Computed values

ordered Rb0.5Na0.5ZnP in P-3m1 | DFT (PBEsol) | hole conductivity effective mass (directional harmonic mean): 0.193 m₀ | arithmetic mean of the Voigt and Reuss shear moduli: 29.35 GPa | VRH Young's modulus: 71.60 GPa | elastic tensor component C11: 132.4 GPa | elastic tensor component C12: 38.78 GPa
Mg4Cd2S3Se3 in P3m1 | PET-MAD-S 1.6 (machine-learned potential) | E_form: -1.3 eV atom⁻¹
Bi4Ga4CdTe in R3m | r2SCAN meta-GGA | volumetric mass density: 6.884 g/cm³ | average nearest-neighbour interatomic distance: 2.747 Å | unit-cell parameter a: 4.513 Å | unit cell dimension c: 55.58 Å | mean distance between the Te site and its first-shell neighbors: 2.668 Å
magnesium telluride in P4_2/mnm | optB88-vdW | mean atomic volume: 37 Å^3/atom [experiment: MgTe (P63mc): volume 32.42 Å³/atom (diffraction)]
ZrLuN2 in R-3m | MACE-MPA-0 (machine-learned potential) | E_form: -1.9 eV atom⁻¹
zinc tin phosphide in P-4m2, +0.8% biaxial strain in the (001) plane | r2SCAN meta-GGA | calculated bandgap: 0.9 eV [experiment: ZnSnP2 (chalcopyrite, I-42d): band gap 1.45 eV (300 K, direct, undoped)]
SnIrSc in F-43m | DFT (PBEsol) | bulk elastic modulus: 128 GPa
PtTiS3Te in P3m1 | HSE06+D3(BJ) | mean atomic volume: 20 Å^3/atom
InMn in P6/mmm, +2% uniaxial strain along [11-20], other dimensions held | MS1 | magnetic moment per atom: 1.8 μB/atom
SnGaAlI6 in R3, -0.5% uniaxial strain along [1-100] | rVV10 | calculated smallest valence-to-conduction band gap at the same k-point: 1.927 eV
3C-silicon carbide, +0.5% biaxial strain in the (110) plane | HSE06+BSE | 589 nm refractive index with excitonic contributions included: 2.753 [experiment: unstrained SiC (cubic, F-43m): refractive index 2.65 (at 589 nm)]
Ge7C in Amm2 | PET-MAD-S 1.6 (machine-learned potential) | E_form: 0.3 eV atom⁻¹
CaZn3SeTe3 in R3m, -0.8% biaxial strain in the (0001) plane | MACE-MPA-0 (machine-learned potential) | E_strained − E_unstrained: 0.932 meV per atom | average in-plane stress (σxx + σyy)/2 (tensile > 0): -0.601 GPa
Ag2GeSeTe in P2_1/m | HSE06 hybrid DFT | calculated smallest valence-to-conduction band gap at the same k-point: 0.738 eV
MnNi3 in R-3m | r2SCAN+rVV10 | magnetic moment per atom: 1.4 μB/atom [experiment: Ni0.75Mn0.25 (Pm-3m): saturation moment per atom 1.02 μB (atomically ordered)]
Al5N4Sb in R3m | DFT-LDA | E_form: -1.3 eV atom⁻¹
ScNi4Au in F-43m, +3.6% uniaxial strain along [111] | PET-MAD-S 1.6 (machine-learned potential) (remark: without LO-TO splitting) | maximum zone-center phonon frequency (no LO-TO splitting): 361 1/cm
SrSe2 in I4/mmm | SevenNet-0 (machine-learned potential) | E_form: -1.4 eV atom⁻¹
ZrSn2S4Se2 in P3m1, at 4 GPa | rVV10 | lowest optical phonon frequency at Γ (imaginary shown as negative): 32.41 1/cm
PbGe in Pmma, on the lattice of SnGe | optB88-vdW | calculated bandgap: 0.0 eV
Zn2PbBeS4 in I-42m | r2SCAN meta-GGA | lowest optical phonon frequency at Γ (imaginary shown as negative): 65.62 1/cm
ZnLiCl3 in Cmc2_1 | rVV10 (remark: without LO-TO splitting) | maximum zone-center phonon frequency (no LO-TO splitting): 318 1/cm
Pt2TiS3Se3 in Cm | HISS+SOC | calculated bandgap: 1.4 eV
Sn4NiCo in P4/mmm | DFT (PBEsol) | elastic tensor component C33: 175.3 GPa | elastic tensor component C44: 40.73 GPa | Drude plasma energy ħω_p averaged over directions: 5.041 eV | intraband plasma energy for polarisation parallel to the basal plane: 5.214 eV | ħω_p,c: 4.676 eV | (ρλ)_avg over directions: 15.32 10⁻¹⁶ Ω m²
Rb2CdF2I2 in I4/mmm | r2SCAN meta-GGA | mean atomic volume: 29 Å^3/atom
CuGaZn in P4/nmm | DFT-LDA | mean atomic volume: 15 Å^3/atom
Zn2Mg3Ca3 in P-62m | DFT (PBEsol) | bulk elastic modulus: 29 GPa
HfSnK2Se4 in P2/m, +3.38% shear strain between [100] and [010] | r2SCAN meta-GGA (remark: without LO-TO splitting) | maximum zone-center phonon frequency (no LO-TO splitting): 184 1/cm
SrCaNb2N2O4 in I4mm | AM05 (remark: doubtful: the cell and its end members may not have kept one structure) | ΔH_mix relative to SrNbNO2 (P4mm) and CaNbNO2 (P4mm): 2.631 meV per atom
LaFBr2 in P6_3/mmc | PBEsol+D3 | lowest optical phonon frequency at Γ (imaginary shown as negative): 30.47 1/cm
Pd3ScMg2 in P4/mmm | TM | average DOS within approximately ±0.2 eV of the Fermi level: 0.480 states/eV per atom
ZnPd5Ti in P4/mmm | DFT (PBEsol) | average DOS within approximately ±0.2 eV of the Fermi level: 0.736 states/eV per atom | arithmetic mean of the Voigt and Reuss shear moduli: 64.14 GPa | VRH Young's modulus: 170.2 GPa | elastic tensor component C11: 239.6 GPa | elastic tensor component C12: 116.9 GPa | elastic tensor component C13: 144.5 GPa